First-principles data

Calculations on NbTa<sub>3</sub>O<sub>10</sub> [Cm] (-1.6% biaxial strain in the (001) plane) with DFT-r2SCAN yield a V/N of 13.6 Å³ per atom. Calculations on VLuPO [Pmma] (+1% biaxial strain in the (100) plane) with MACE-MPA-0+D3(BJ) (machine-learned potential) yield a V/N of 16.8 Å³ per atom. Calculations on Ga<sub>4</sub>SbP<sub>3</sub> [P6<sub>3</sub>mc] with LAK yield a V/N of 23.1 Å³ per atom. Calculations on tetragonal Mo5Si3 [I4/mcm] with MACE-MPA-0 (machine-learned potential) yield a V/N of 14.3 Å³ per atom. In the lab, it shows a volume of 14.17 Å³/atom (diffraction). Calculations on 9R Li [R-3m] with MACE-MPA-0 (machine-learned potential) yield a V/N of 20.0 Å³ per atom. When it is measured, the volume is 21.06 Å³/atom (20 K, diffraction). Calculations on Al<sub>4</sub>Pd<sub>5</sub>Lu [P4/mmm] with HSE03 yield a V/N of 15.3 Å³ per atom. With DFT-HSE06, we obtain for Ga<sub>3</sub>Al<sub>3</sub>Mn<sub>2</sub> [C222] (-2.4% biaxial strain in the (001) plane) (remark: doubtful) a V/N of 15.6 Å³ per atom. Calculations on Zn<sub>2</sub>SSe [Cm] (+0.5% uniaxial strain along [100]) with DFT-r2SCAN yield a V/N of 21.2 Å³ per atom. With DFT-r2SCAN, we obtain for Ba2Mg6GaSi2 [Cm] a V/N of 26.4 Å³ per atom. With DFT-PBEsol, we obtain for B<sub>7</sub>NP<sub>6</sub> [I-4m2] (+3% biaxial strain in the (001) plane) a V/N of 11.2 Å³ per atom. Calculations on Ru<sub>3</sub>V [I4/mmm] with DFT-r2SCAN yield a V/N of 13.5 Å³ per atom. With PET-OMat-S+D3(BJ) (machine-learned potential), we obtain for C<sub>4</sub>H<sub>3</sub>N<sub>3</sub> [Pc] (at 6 GPa) a V/N of 8.4 Å³ per atom. Measurements on C4H3N3 (Pc) at ambient pressure find a volume of 10.74 Å³/atom (158 K, diffraction). With DFT-PBEsol, we obtain for Ti<sub>3</sub>Hf<sub>3</sub>GeSi<sub>2</sub> [P-62m] a V/N of 16.9 Å³ per atom. Calculations on LaYRh2In4 [C2/m] with optPBE-vdW yield a V/N of 23.0 Å³ per atom. Calculations on Ti5Mo6Cu [Immm] with MACE-MPA-0 (machine-learned potential) yield a V/N of 15.5 Å³ per atom. With DFT-PBEsol, we obtain for NaH [Fm-3m] a V/N of 13.8 Å³ per atom. Experiment gives NaH (Fm-3m) a volume of 14.53 Å³/atom (diffraction). With DFT-PBEsol, we obtain for Al<sub>6</sub>Sc<sub>2</sub>AsP<sub>3</sub> [Amm2] (remark: doubtful: it relaxed to a cell whose proportions differ from the given one's by over 8%) a V/N of 17.2 Å³ per atom. With DFT-PBEsol, we obtain for Al<sub>2</sub>AuCuS<sub>4</sub> [I-4] (at 2 GPa) a V/N of 18.9 Å³ per atom. With DFT-PBEsol, we obtain for Ag<sub>4</sub>TiMg [Cmmm] (-1.5% uniaxial strain along [100]) a V/N of 16.6 Å³ per atom. Calculations on NiAgRu6 [P2/m] with MACE-MPA-0 (machine-learned potential) yield a V/N of 14.0 Å³ per atom. With DFT (LDA), we obtain for CaO2 [C2/c] a V/N of 11.7 Å³ per atom. Calculations on VGeO<sub>4</sub> [Pmmn] with DFT-r2SCAN yield a V/N of 9.5 Å³ per atom. Calculations on TiIn<sub>2</sub>N<sub>3</sub> [Cmmm] with r²SCAN+SOC yield a V/N of 11.8 Å³ per atom. Calculations on InSiP [R3m] with PET-OMat-S (machine-learned potential) yield a V/N of 24.3 Å³ per atom.